Task: estimate the r2SCAN result for HfTiIr2Si4 in Pm (pressure: 1.5 GPa).
Answer: volume 15 Å³ per atom

Task: estimate the MACE-MPA-0 (machine-learned potential) result for Cd3Mn2Te5 in R-3m (+1.5% uniaxial deformation along [11-20]) (remark: not the ground state).
Answer: volume 27 Å³ per atom

Task: estimate the PBE result for HfTaSi4 in F222.
Answer: volume 15 Å³ per atom

Q: What does PBE+D3(BJ) give for BiSbTe3 in C2/m?
A: The volume is 32 Å³ per atom.

Task: estimate the SevenNet-0 (machine-learned potential) result for C11b molybdenum disilicide.
Answer: volume 14 Å³ per atom
Measurements on it find a volume of 13.42 Å³/atom (diffraction).

Task: estimate the PBE result for SnSi5C6 in P3m1 (-2.4% biaxial strain in the (0001) plane).
Answer: volume 11 Å³ per atom

Q: What does PW91 give for HfOs in Pm-3m?
A: The volume is 17 Å³ per atom.
As measured, it has a volume of 16.99 Å³/atom (diffraction).

Q: What does r2SCAN+rVV10 give for PbCaSn2O6 in P4/mmm?
A: The volume is 13 Å³ per atom.

Task: estimate the GFN1-xTB (tight binding) result for Pb4SSeTe2 in Pmm2 (+1.6% isotropic strain within the (010) plane).
Answer: volume 28 Å³ per atom

Task: estimate the PET-OMat-S (machine-learned potential) result for CuSnZn2O4 in C2/m (+1.5% biaxial strain in the (001) plane).
Answer: volume 14 Å³ per atom

Q: What does SCAN give for Hf3TiO8 in P2/m (-0.5% isotropic strain within the (100) plane)?
A: The volume is 12 Å³ per atom.

Q: What does PET-MAD-S 1.6 (machine-learned potential) give for GaInY2N4 in P4/mmm?
A: The volume is 13 Å³ per atom.

Q: What does PBE give for Ba2SnZrO6 in P4/mmm?
A: The volume is 15 Å³ per atom.

Task: estimate the PBE result for K4ClBr3 in Cmmm.
Answer: volume 32 Å³ per atom

Task: estimate the PET-OMAD-S (machine-learned potential) result for LiC6 in P6/mmm (+1.5% biaxial strain in the (0001) plane).
Answer: volume 9 Å³ per atom

Task: estimate the vdW-DF-cx result for 2H delafossite copper gallium oxide.
Answer: volume 11 Å³ per atom
In the lab, CuGaO2 (R-3m) shows a volume of 11.32 Å³/atom (diffraction).

Q: What does r2SCAN give for NiAgIn in P3m1?
A: The volume is 16 Å³ per atom.

Q: What does r2SCAN give for TiTaVSi6 in P2 (-1% isotropic strain within the (100) plane)?
A: The volume is 13 Å³ per atom.

Task: estimate the PBE result for HfSeN2S in I-4m2.
Answer: volume 16 Å³ per atom

Task: estimate the PBE result for rock-salt TiN in Fm-3m (at 3 GPa).
Answer: volume 9 Å³ per atom
In the lab, TiN (Fm-3m) at ambient pressure shows a volume of 9.51 Å³/atom (diffraction).

Task: estimate the PET-OMat-S (machine-learned potential) result for TaSi5C6 in P3m1 (+1% biaxial strain in the (0001) plane).
Answer: volume 11 Å³ per atom

Task: estimate the PBE+U result for Fe3NiP4O16 in Pm.
Answer: volume 12 Å³ per atom

Q: What does PET-OMat-S (machine-learned potential) give for BaEuSi4 in P-3m1?
A: The volume is 23 Å³ per atom.

Task: estimate the r2SCAN result for Mo2SiGe3 in Pm (+1% isotropic strain within the (001) plane).
Answer: volume 16 Å³ per atom